Computed values

DD-r2SCANH predicts that MgAl2S4 (space group Pnma) has a calculated band gap Eg of 4.77 eV. In experiments on it, the band gap is 4.14 eV (single crystal, 300 K, optical energy gap).
HSE06 predicts that Rb2InGe4As7 (space group Cm) has a calculated band gap Eg of 0.06 eV.
r2SCAN gives Cu2Ge4La3 (space group P-62m) a ρ of 6.86 g/cm³, a decomposition energy (negative if stable) of 17 meV per atom, an E_coh of 4.70 eV atom⁻¹ and a density of states at the Fermi level of 0.32 per eV per atom.
Boltzmann equation in r2SCAN gives SrPbGeO5 (space group P-1) (temperature: 300) a r2SCAN direction-averaged lattice thermal conductivity κL at room temperature of 1.67 W/(m K), a 300 K lattice thermal conductivity (LTC) in the lowest-κ direction from r2SCAN Boltzmann transport calculations of 1.34 W/(m K), a lattice thermal conductivity anisotropy ratio κ_max/κ_min at room temperature (BTE, r2SCAN) of 1.44, a r2SCAN average phonon linewidth-to-frequency ratio at room temperature of 4.9 % and a ratio of coherence conductivity κc to total lattice thermal conductivity κL at room temperature (BTE with the r2SCAN functional) of 22.00 %.